Computed values

- BiSb5Te9 (space group Cm): HSEsol calculated minimum vertical band gap 0.382 eV
- CdPbSeTe (space group P3m1): HSEsol calculated minimum vertical band gap 2.056 eV
- (11-20) PbSnSTe surface (space group R3m), 6.6-Å-thick slab: PBE0@PBE calculated minimum vertical band gap 1.718 eV
- BiSbSe2Te (space group R3m), free-standing 2D crystal, 2-layer stack: optB88-vdW calculated minimum vertical band gap 0.642 eV [measured: bulk BiSbSe2Te (tetradymite solid solution, R-3m): band gap 0.3 eV (77 K, scanning tunneling spectroscopy)]